When HgIn2S4 (Fd-3m) is calculated with r²SCAN+rVV10, the volume is 23.1 Å³/atom. Measurements on it find a volume of 22.57 Å³/atom (diffraction).

When the (210) facet of Ba$_{2}$Pd (P4/mmm) is calculated with GGA-PBEsol, the work function is 2.46 eV.

We ran r²SCAN on YMgAgPo3 (R3m) and found that its net magnetic moment is 0.00 μB/atom.

When AlSbO4 (P-421m) is calculated with QSGW, the calculated band gap is 3.70 eV.

We ran r²SCAN on the (100) facet of Ba$_{3}$Tb$_{4}$O$_{9}$ (P2$_{1}$) (alternative termination) (remark: perhaps lowered by a distortion) and found that its surface energy is 0.89 J/m2.

We ran r²SCAN on the (011) facet of Au$_{8}$Si$_{3}$ (Ibam) and found that its surface energy is 0.24 J/m2.

When Hf$_{2}$Si$_{3}$ (I$\bar{4}$m2) is calculated with r²SCAN+rVV10, the bulk modulus is 147 GPa.

When Zr$_{3}$Se$_{2}$S (P$\bar{6}$2m) is calculated with r²SCAN+rVV10, the volume is 19.2 Å³/atom.